{"formula": "ZnO", "sg": "F-43m", "xc": "GW (G0W0@PBE)", "computed Eg [eV]": 1.6, "measured": "band gap = 3.27 eV (zinc blende)"}
{"formula": "WMoS2Te2", "sg": "P3m1", "case": "+2.25% shear strain between [1-100] and [0001]", "xc": "PBE+D3(BJ)", "computed Eg [eV]": 0.0}
{"formula": "trigonal Hg1 Pb1 S1 Se1", "sg": "No. 156", "xc": "DFT (LDA)", "computed Eg [eV]": 0.4}
{"formula": "tetragonal silicon(IV) sulfide", "sg": "No. 122", "xc": "optB88-vdW", "computed Eg [eV]": 3.1}
{"formula": "cotunnite (lead dichloride)", "case": "+3% biaxial strain in the (001) plane", "xc": "DFT-r2SCAN", "computed Eg [eV]": 4.2, "measured": "PbCl2 (Pnma): band gap = 4.86 eV (probably a direct gap, at an unstated temperature, from optical spectra, on microcrystals embedded in NaCl)"}
{"formula": "BaCl2", "sg": "Pnma", "xc": "DFT-PBEsol", "computed Eg [eV]": 4.9}
{"formula": "cubic perovskite PbSnO3", "sg": "Pm-3m", "case": "on the lattice of CaSnO3", "xc": "HSE06@PBE", "computed Eg [eV]": 3.2, "measured": "unstrained PbSnO3 (Fd-3m): band gap = 2.8 eV (powder, UV-vis diffuse reflectance)"}
{"formula": "PbFCl-type BaFI", "xc": "DFT-PBEsol", "computed Eg [eV]": 3.7}